Simulation summary

Q: What does r²SCAN give for Gd2CoAl4Ge2 (I4/mmm)?
A: The largest sphere-integrated spin magnetic moment is 7.11 Bohr magnetons.

Task: estimate the r²SCAN+rVV10 result for α-MnTe (P6<sub>3</sub>/mmc, no. 194).
Answer: largest sphere-integrated spin magnetic moment 4.35 Bohr magnetons, avg. spin splitting (VBM − 1 eV to VBM) 0.267 eV, average spin splitting within 1 eV above the conduction band minimum 0.039 eV and E(best non-AM order) − E(best AM order) 40 meV per magnetic atom
Experimentally, MnTe (P63/mmc) has an ordered moment of 4.62 μB (for Mn, at 2 K, by neutron diffraction, on a single crystal).

Task: estimate the r²SCAN result for TaMnRuPt (Pmmm, no. 47).
Answer: largest sphere-integrated spin magnetic moment 3.63 Bohr magnetons

Q: What does r²SCAN give for Nb<sub>2</sub>MnPd (P4/mmm, no. 123)?
A: The largest sphere-integrated spin magnetic moment is 3.50 Bohr magnetons.

Task: estimate the r²SCAN result for NbCoNi (Cmcm, no. 63).
Answer: largest sphere-integrated spin magnetic moment 1.55 Bohr magnetons

Q: What does r²SCAN give for Ca<sub>2</sub>FePt<sub>3</sub>Si<sub>4</sub> (P-4m2, no. 115)?
A: The largest sphere-integrated spin magnetic moment is 2.54 Bohr magnetons.

Task: estimate the r²SCAN result for MoCrPd<sub>6</sub> (P4/mmm, no. 123).
Answer: largest sphere-integrated spin magnetic moment 3.57 Bohr magnetons

Task: estimate the r²SCAN+U result for BiCuF5 (C2/c).
Answer: largest sphere-integrated spin magnetic moment 0.80 Bohr magnetons, avg. spin splitting (VBM − 1 eV to VBM) 0.084 eV, average spin splitting within 1 eV above the conduction band minimum 0.036 eV and E(best non-AM order) − E(best AM order) -0.1 meV per magnetic atom

Task: estimate the r²SCAN+U result for BiMnO(PO4) (P-1).
Answer: largest sphere-integrated spin magnetic moment 4.21 Bohr magnetons

Q: What does r²SCAN give for MnPd<sub>2</sub>Sn<sub>4</sub> (R-3m, no. 166)?
A: The largest sphere-integrated spin magnetic moment is 3.97 Bohr magnetons.

Q: What does r²SCAN give for KSrZnF<sub>6</sub> (Imma, no. 74)?
A: The largest sphere-integrated spin magnetic moment is 0.28 Bohr magnetons, the avg. spin splitting (VBM − 1 eV to VBM) is 0.009 eV, the average spin splitting within 1 eV above the conduction band minimum is 0.007 eV and the E(best non-AM order) − E(best AM order) is 0.7 meV per magnetic atom.

Q: What does r²SCAN give for Zr<sub>2</sub>MnNi<sub>2</sub> (Immm, no. 71)?
A: The largest sphere-integrated spin magnetic moment is 3.45 Bohr magnetons.

Q: What does r²SCAN give for ThMn<sub>2</sub>Si<sub>2</sub> (I4/mmm, no. 139)?
A: The largest sphere-integrated spin magnetic moment is 3.36 Bohr magnetons.
In experiments on ThMn2Si2 (I4/mmm), the ordered moment is 1.75 μB (tetragonal, for Mn).

Task: estimate the r²SCAN result for BaMnO<sub>2</sub>Se (Cmcm, no. 63).
Answer: largest sphere-integrated spin magnetic moment 2.55 Bohr magnetons

Q: What does r²SCAN give for La<sub>2</sub>Co<sub>3</sub>CuAs<sub>4</sub> (P-4m2, no. 115)?
A: The largest sphere-integrated spin magnetic moment is 1.67 Bohr magnetons.

Task: estimate the r²SCAN+U result for Ba<sub>3</sub>Mn<sub>2</sub>O<sub>8</sub> (R-3m, no. 166).
Answer: largest sphere-integrated spin magnetic moment 1.53 Bohr magnetons

Task: estimate the r²SCAN result for Y<sub>2</sub>CoB<sub>6</sub> (Pbam, no. 55).
Answer: largest sphere-integrated spin magnetic moment 1.31 Bohr magnetons and E(best non-AM order) − E(best AM order) -15 meV per magnetic atom

Q: What does r²SCAN give for MnPd<sub>14</sub>In (P4/mmm, no. 123)?
A: The largest sphere-integrated spin magnetic moment is 4.24 Bohr magnetons.

Q: What does r²SCAN give for Hf3Fe2Co (P4/mmm)?
A: The largest sphere-integrated spin magnetic moment is 1.33 Bohr magnetons.

Task: estimate the r²SCAN+U result for CaMnP2O7 (P-1).
Answer: largest sphere-integrated spin magnetic moment 4.30 Bohr magnetons

Q: What does r²SCAN give for CeNi9Si4 (I4/mcm)?
A: The largest sphere-integrated spin magnetic moment is 0.75 Bohr magnetons.

Task: estimate the r²SCAN result for Rh<sub>2</sub>CrIn (Fm-3m, no. 225).
Answer: largest sphere-integrated spin magnetic moment 3.16 Bohr magnetons

Q: What does r²SCAN give for Cu2MnGeSe4 (Pmn21)?
A: The largest sphere-integrated spin magnetic moment is 4.25 Bohr magnetons and the E(best non-AM order) − E(best AM order) is -5.5 meV per magnetic atom.

Task: estimate the r²SCAN result for Ni2IrPd (P4/mmm).
Answer: largest sphere-integrated spin magnetic moment 0.79 Bohr magnetons